Computed values

Ta₂HfSiC₄ (#156) was studied in HSE06, where its mean density of states in a window of roughly ±0.2 eV centred on EF equals 0.271 states/eV per atom. InFeIr₂ (#225) was studied in PBEsol, where its mean density of states in a window of roughly ±0.2 eV centred on EF equals 0.960 states/eV per atom, its ⟨vF⟩ equals 1.863 10⁵ m/s, its spin polarization near the Fermi level equals -80.67 %, its Hill-averaged shear modulus GH equals 44.03 GPa, its Young's modulus (Voigt–Reuss–Hill average) equals 124.1 GPa and its single-crystal elastic constant C11 equals 243.2 GPa. HfZrNi₂Si₄ (#99) was studied in r2SCAN+SOC, where its mean density of states in a window of roughly ±0.2 eV centred on EF equals 0.572 states/eV per atom. Experimentally, MnGa4 (Im-3m) has an ordered moment of 0.8 μB (for Mn, at 1.5 K, by neutron powder diffraction, on a polycrystal). Within r2SCAN, MnGa₄ (#229) (+1% biaxial strain parallel to (110)) (remark: not the ground state) is found to have a mean density of states in a window of roughly ±0.2 eV centred on EF of 0.286 states/eV per atom, a spin polarization near the Fermi level of 70.05 %, a maximum local spin moment of 1.178 Bohr magnetons, a mL (most magnetic element) of -0.005 Bohr magnetons, a ΔE vs. the undeformed cell of 2.174 meV/atom and an average in-plane stress (σxx + σyy)/2 (tensile > 0) of 2.032 GPa. Within PBEsol+SOC, Ti₂Cu₃Ga (#65) is found to have a mean density of states in a window of roughly ±0.2 eV centred on EF of 1.012 states/eV per atom, a maximum local spin moment of 0.586 Bohr magnetons and a maximum magnitude of the site-projected orbital moment of 0.003 Bohr magnetons. TiTaMoCo (#216) was studied in r2SCAN, where its mean density of states in a window of roughly ±0.2 eV centred on EF equals 0.514 states/eV per atom, its ⟨vF⟩ equals 3.196 10⁵ m/s, its Hill-averaged shear modulus GH equals 100.8 GPa, its Young's modulus (Voigt–Reuss–Hill average) equals 261.0 GPa, its single-crystal elastic constant C11 equals 394.9 GPa and its single-crystal elastic constant C12 equals 120.6 GPa. Within vdW-DF3-opt1, elemental selenium (Se) (#221) is found to have a mean density of states in a window of roughly ±0.2 eV centred on EF of 0.511 states/eV per atom and a ⟨vF⟩ of 15.48 10⁵ m/s. Within PBEsol, AgAuBi₈ (#21) (in the AgAuSn₈ lattice) (remark: doubtful) is found to have a mean density of states in a window of roughly ±0.2 eV centred on EF of 0.452 states/eV per atom.